compound & space group & system & method & result & lab value \\
\hline
orthorhombic LiHfO5As & Pnma & (010) slab & r²SCAN & surface energy γ 1.0 J m⁻² & - \\
VGa3Sb4 & P-43m & - & r2SCAN+rVV10 & magnetization M 0.0 μB/atom & - \\
tetragonal CuNi3Ge6 & I4/mmm & - & r²SCAN & ΔEf 0.0 eV atom⁻¹ & - \\
orthorhombic Ba2PN3 & Cmce & wavelength: 248, thickness: 2000, diameter: 50, bias: 3, gap: HSE06, bands: semilocal & AMSET (on r2SCAN's bands) & photodiode electron mobility μn 16.0 cm²/(V s); photodiode hole mobility μh 6.9 cm²/(V s) & - \\
orthorhombic Zr4O5N2 & Fmm2 & temperature: 300 & r²SCAN & lattice thermal conductivity along the c axis at 300 K (BTE, r2SCAN) 4.03 W/(m K) & - \\
cubic CuS & F-43m & - & r²SCAN & atomic volume 17 Å^3/atom & CuS (P63/mmc): volume 17.01 Å³/atom (diffraction) \\
cubic ordered Mg0.25Zn0.75Se & P-43m & temperature: 300 & Boltzmann equation in PET-MAD, on a structure that the potential relaxed and DFT didn't & mean phonon thermal conductivity κph at 300 K from the Peierls-Boltzmann equation with a learned interatomic potential 14.50 W/(m K); BTE-calculated κ_latt in the direction of easiest heat flow at 300 K (ML interatomic potential) 14.50 W/(m K); lattice thermal conductivity along the least conductive direction at 300 K (BTE, machine-learned potential) 14.50 W/(m K); ratio of maximum to minimum directional lattice thermal conductivity at 300 K from the Boltzmann transport equation with a machine learning interatomic potential 1.00; Tr(κL)/3 of the isotope-pure crystal at 300 K from the phonon Boltzmann equation with an ML interatomic potential 15.41 W/(m K); MLIP-predicted mean relative line width of the phonon modes at 300 K from the Peierls-Boltzmann equation 0.71 % & - \\
cubic Co2Ba3F12 & Pn-3m & - & r2SCAN+rVV10 & calculated bandgap energy 2.6 eV & - \\
tetragonal Be5Cu5Pd2 & P4/mmm & - & r²SCAN & atomic volume 10 Å^3/atom & - \\
rhombohedral GeI2 & R-3m & - & rev-vdW-DF2 & atomic volume 36 Å^3/atom & GeI2 (P-6m2): volume 32.94 Å³/atom (diffraction) \\
monoclinic AcNaO2 & P21/c & temperature: 300 & r2SCAN+rVV10 & lattice thermal conductivity along the c axis at 300 K (BTE, r2SCAN) 2.04 W/(m K) & - \\
trigonal MoTe3O9 & P31c & - & r2SCAN+rVV10 & mass per unit volume 5.62 g/cc; energy relative to the most stable decomposition products 21 meV per atom; cohesive energy 4.40 eV atom⁻¹ & - \\
monoclinic In2ScCu6Lu3O12 & C2/m & element: Cu & PBEsol+U+V & d-projected weight at the valence-band maximum (VBM) within PBEsol+U+V 73 % & - \\
K2NiP2 & Cmcm & - & r²SCAN & magnetization M 0.0 μB/atom & - \\
trigonal SnLi2S2 & P-3m1 & - & r²SCAN & compression modulus 49 GPa & - \\
rhombohedral Ga3AsS3 & R3m & - & DD-RSH-CAM with spin-orbit coupling & calculated bandgap energy 2.2 eV & - \\